First-principles data

| crystal | symmetry | theory | ΔEf [eV atom⁻¹] | expt. |
|---|---|---|---|---|
| CaFe3Ti4O12 | R3 | HSE06 | -2.71 | - |
| BeZrO3 | R-3c | r2SCAN | -3.29 | - |
| trigonal MgSc6B8N3 | P-3m1 | r2SCAN | -1.20 | - |
| tetragonal AlLaLi2S4 | I-42m | r2SCAN | -1.78 | - |
| HfTiO2 | Imm2 | r²SCAN+U | -2.50 | - |
| K2Se5 | C2/m | r2SCAN | -0.66 | - |
| rhombohedral Ta2Ti2SrBa2KO12 | R-3m | r2SCAN | -3.26 | - |
| hexagonal NbZrCN | P63mc | r2SCAN | -1.28 | - |
| trigonal GaGeCN | P3m1 | HSE06 | -0.06 | - |
| tetragonal Ir2ZrHfSb2 | P-4m2 | r2SCAN | -1.08 | - |
| Ge(TeO3)2 | P21/c | r²SCAN+rVV10 | -1.39 | - |
| monoclinic Ga3Mg3N5 | P21/c | HSE06 | -0.63 | - |
| CaMg2N2 | P-3m1 | HSE06 | -0.82 | - |
| sapphire (aluminium oxide) | - | HSE06 | -3.15 | formation enthalpy -1675 kJ/mol (corundum, 298 K) |
| monoclinic HgBa4Si | P21/m | PBEsol | -0.36 | - |
| rhombohedral Nb2Ta2C3S2 | R-3m | r²SCAN+D4 | -0.91 | - |
| tetragonal In2AgLa3Te8 | I-42d | r2SCAN | -1.13 | - |
| rhombohedral PtK4 | R-3m | r²SCAN+rVV10 | 0.06 | - |
| Pt2PI | P-4m2 | r2SCAN | -0.21 | - |
| rhombohedral Os2W2N | R-3m | vdW-DF-cx | -0.19 | - |
| La2Zn17 | R-3m | r2SCAN | -0.30 | formation enthalpy -473 kJ/mol (give or take 0.036, at 298 K, by solution calorimetry in tin) |
| triclinic Nb7Ti4Zr7TlCs4O42 | P1 | r²SCANh | -3.12 | - |
| monoclinic TaTmSr2O6 | P21/c | r2SCAN | -3.52 | - |
| orthorhombic HfLu2O5 | Cmcm | PBE0 | -3.67 | - |
| orthorhombic BeIr4Si2 | Pnma | r2SCAN | -0.63 | - |
| TaNb3O6 | R-3 | HSE06 | -2.52 | - |
| Ge2Te5 | R-3m | optB86b-vdW | -0.02 | - |
| rhombohedral Al2Si5C5N2 | R3m | r2SCAN | -0.65 | - |
| Ti4VC5 | I4/m | r2SCAN | -0.89 | - |
| Bi2OSe2 | P4/nmm | r2SCAN | -0.71 | - |
| rhombohedral Mo6LaSe8 | R-3 | r2SCAN | -0.89 | - |
| monoclinic Zr7Mg4N11 | C2/m | r²SCAN+rVV10 | -1.77 | - |